Mn4In3Al2O14 (space group P321); DFT (r2SCAN); maximum site-projected spin moment 3.690 Bohr magnetons
orthorhombic Al3AsSb2 (space group Imm2, no. 44); revPBE; cell volume per atom 28.4 A^3/atom
orthorhombic AlBAs2 (space group I2_12_12_1, no. 24); HSE06@PBE; computed lowest direct bandgap 1.536 eV
BiTe (space group P-3m1), -0.8% biaxial strain in the (0001) plane; PET-MAD-S 1.6+D3(BJ) (machine-learned potential); cell volume per atom 34.6 A^3/atom [experiment: unstrained BiTe (P-3m1): volume 33.89 Å³/atom (diffraction)]
rhombohedral Fe5NiO8 (space group R-3m, no. 166), (0001) biaxial strain, ε = +0.5%; DFT (LDA) (remark: not the ground state; doubtful: the cells may be in different spin or electronic states, so their differences needn't come from the stated change); net spin moment 1.58 μ_B/atom
orthorhombic MnFeCoPd (space group Amm2, no. 38); DFT-PBE; cell volume per atom 13.3 A^3/atom
NbVN2 (space group P-6m2); DFT-PBE; cell volume per atom 9.8 A^3/atom
zinc-blende Sn0.5Ge0.5, -0.5% strain applied along the [111] axis; RPBE; electronic DOS in a window of about ±0.2 eV centered on the Fermi energy 0.044 states/eV per atom
AuGa2 (space group Fm-3m); PET-MAD-S 1.6 (machine-learned potential); aggregate compressional wave velocity V_P 3.383 km/s; aggregate shear-wave velocity V_S 1.383 km/s; Debye temperature from elastic constants 175.2 K [experiment: Debye temperature 196 K (fluorite)]
FeCo3Ni3Ge (space group P4mm); PET-OMat-S (machine-learned potential); heat of formation -0.10 eV/atom
hexagonal WO3 (space group P6/mmm); DFT (LDA); heat of formation -2.51 eV/atom [experiment: WO3 (yellow, P21/c): formation enthalpy -840 kJ/mol (298 K)]
orthorhombic GaAlNP (space group Pmm2, no. 25); AM05 (remark: doubtful); electronic DOS in a window of about ±0.2 eV centered on the Fermi energy 0.046 states/eV per atom
hexagonal Ir11Ni (space group P-6m2, no. 187); PET-OMat-S (machine-learned potential); lowest zone-center optical phonon frequency (negative if imaginary) 23.58 cm⁻¹
orthorhombic ordered Hf0.25Zr0.25Ti0.5Si2 (space group Amm2, no. 38), (001) biaxial strain, ε = +2%; PET-OMat-S (machine-learned potential); cell volume per atom 15.9 A^3/atom
orthorhombic Pb4Ti2Sb2O13 (space group Imm2, no. 44), (100) biaxial strain, ε = +0.75%; DFT-PBE; E(ε) − E(0) 0.972 meV atom⁻¹; ⟨σ_∥⟩ (tension positive) 1.716 GPa
In2Ga3P5 (space group C2); PET-MAD-S 1.6+D3(BJ) (machine-learned potential); lowest zone-center optical phonon frequency (negative if imaginary) 89.70 cm⁻¹
LiI (space group P63mc); r²SCAN+D3(BJ); C33 27.56 GPa; C44 4.96 GPa; polycrystalline Poisson's ratio ν (Hill average) 0.356; aggregate compressional wave velocity V_P 2.662 km/s; aggregate shear-wave velocity V_S 1.260 km/s; Debye temperature from elastic constants 133.0 K [experiment: LiI (Fm-3m): Debye temperature 200.5 K (calorimetric, low-temperature heat capacity); LiI (NaCl structure, Fm-3m): Poisson's ratio 0.262 (polycrystal, 298 K, Voigt-Reuss-Hill average of single-crystal constants, from single-crystal elastic constants), longitudinal speed of sound 2.844 km/s (polycrystal, derived from elastic constants and density, VRH average), transverse speed of sound 1.609 km/s (polycrystal, derived from elastic constants and density, VRH average)]
hexagonal CaMg4Mn (space group P-6m2, no. 187); MACE-MPA-0 (machine-learned potential); lowest zone-center optical phonon frequency (negative if imaginary) 32.32 cm⁻¹
orthorhombic Ti3MoSi4 (space group Pmmm, no. 47); DFT (LDA) (remark: without LO-TO splitting); highest Γ-point phonon frequency 414 cm⁻¹
tetragonal La2FeAlO6 (space group P4/mmm, no. 123); DFT-PBEsol; net spin moment 0.25 μ_B/atom
Al4PAs3 (space group R3m), -3% biaxial strain in the (0001) plane; DFT (LDA); cell volume per atom 20.8 A^3/atom
trigonal Co3Ni4Sn4 (space group P3m1, no. 156); SevenNet-0 (machine-learned potential); cell volume per atom 14.7 A^3/atom
β-GeTe; DFT (LDA); heat of formation -0.09 eV/atom [experiment: GeTe (R3m): formation enthalpy -49.5 kJ/mol (powder, 298 K)]
trigonal Ga2AlN3 (space group P3m1, no. 156), (11-20) biaxial strain, ε = +1%; DFT-PBEsol; harmonic average of the effective mass of holes over crystal directions 0.585 m_e; E(ε) − E(0) 2.613 meV atom⁻¹; ⟨σ_∥⟩ (tension positive) 3.900 GPa